PBE gives a nanosheet of AlNbAs2I2 (remark: doubtful) an electron affinity (EA) of 5.14 eV.
LDA gives tetragonal LiLaP2O7 [No. 119] a cell volume per atom of 10.2 A^3/atom.
r2SCAN gives rhombohedral NaAu4Sb2 [No. 166] a mass density of 10.96 g/cm^3, a nearest-neighbor distance averaged over all atoms of 2.825 Å, a cell length a of 4.636 Å, a unit cell dimension c of 25.76 Å and a d_avg (Au site to first-shell neighbours) of 2.946 Å.
PBEsol gives trigonal Zn3S2Se [No. 156] (under 1.5 GPa pressure) a cell length a of 3.829 Å, a unit cell dimension c of 9.390 Å, a mass density of 4.724 g/cm^3, a nearest-neighbor distance averaged over all atoms of 2.323 Å, a shortest S nearest-neighbour distance of 2.299 Å and a first-shell S bond distance (max.) of 2.328 Å.
r2SCAN predicts that cubic CsGeI3 has a cell length a of 5.961 Å, a mass density of 4.596 g/cm^3 and a nearest-neighbor distance averaged over all atoms of 3.227 Å. When it is measured, a = 6.05 Å (cubic perovskite, 573 K).
rev-vdW-DF2 gives MoTaSe4 [P-6m2] a cell volume per atom of 21.3 A^3/atom.
PBEsol predicts that ScGaN2 [Fd-3m] has a ΔE vs. P4/mmm order of -52.00 meV atom⁻¹.
PBEsol predicts that trigonal MoSiC2 [No. 156] has a cell volume per atom of 11.5 A^3/atom.
PBEsol predicts that zinc-blende CuCl [No. 216] has a modulus of rigidity (Hill average) of 11.36 GPa, a Hill-averaged Young's modulus of 32.12 GPa, an elastic stiffness constant C11 of 70.46 GPa, an elastic stiffness constant C12 of 58.50 GPa and an elastic stiffness constant C44 of 17.42 GPa. Measurements on it find a shear modulus of 8.9 GPa, a Young's modulus of 24.8 GPa, a C11 of 45.4 GPa (sphalerite), a C12 of 36.3 GPa (single crystal, 300 K) and a C44 of 13.6 GPa (single crystal, 300 K).
r2SCAN gives CsCl-type ScAl ((001) in-plane biaxial strain of -1.5%) (remark: doubtful: differences from other cells or methods may come from unequal k-meshes, smearings or other settings) a lowest q = 0 optical phonon frequency ν_opt (minus sign if imaginary) of 292.3 cm-1.
HSE06@PBE predicts that a nanosheet of ordered Mo0.75W0.25S2 has an electron affinity (EA) of 3.84 eV.
SevenNet-0 (machine-learned potential) predicts that trigonal Ti4W2CN [No. 164] has a modulus of rigidity (Hill average) of 64.38 GPa, a Hill-averaged Young's modulus of 176.0 GPa, an elastic stiffness constant C11 of 326.6 GPa, an elastic stiffness constant C12 of 187.0 GPa, an elastic stiffness constant C13 of 150.6 GPa and an elastic stiffness constant C33 of 348.4 GPa.
PBE predicts that ScHf4N5 [I4/m] (-3% uniaxial strain along [110]) has a unit cell dimension c of 4.539 Å, a mass density of 12.07 g/cm^3, a nearest-neighbor distance averaged over all atoms of 2.220 Å, a shortest Hf nearest-neighbour distance of 2.218 Å, a first-shell Hf bond distance (max.) of 2.275 Å and a mean lateral strain ε_lat of 0.685 %.
PBEsol gives tetragonal Li4CaN2 [No. 141] ((001) in-plane biaxial strain of -2.4%) a strain along the (001) plane normal of 1.192 %.
PBE gives hexagonal RbYMn2O6 [No. 187] a magnetization M of 0.60 μB/atom.
PBEsol predicts that tetragonal NbP [No. 109] has a lowest q = 0 optical phonon frequency ν_opt (minus sign if imaginary) of 184.0 cm-1.
LDA gives tetragonal BaAl4 [No. 139] ((001) in-plane biaxial strain of +3%) (remark: without LO-TO splitting) a highest Γ-point phonon frequency of 319 cm-1.
r2SCAN gives orthorhombic WPtSi [No. 63] a cell volume per atom of 14.9 A^3/atom.
r²SCAN+D3(BJ)-ATM gives Rb2FBr [P4/mbm] (at 8 GPa) a theoretical smallest valence-to-conduction band gap at the same k-point of 5.374 eV.
PBEsol predicts that rutile GeO2 [No. 136] (under 10 GPa pressure) has a theoretical smallest valence-to-conduction band gap at the same k-point of 2.057 eV. When GeO2 (rutile, P42/mnm) at ambient pressure is measured, the band gap is 4.68 eV.
PET-OMAD-S (machine-learned potential) predicts that monoclinic Hf3WTi2N6 [No. 12] has a cell volume per atom of 10.5 A^3/atom.
PBEsol predicts that tetragonal La2GaAlO6 [No. 123] has a me* of 0.54 m_e.
r²SCAN+D3(BJ) predicts that trigonal Cd2AsCl [No. 156] (remark: doubtful: it includes the strain energy of another functional's geometry) has an enthalpy of formation of -0.48 eV atom⁻¹.
PBEsol gives monoclinic TaNb2N3 [No. 8] an enthalpy of formation of -1.37 eV atom⁻¹.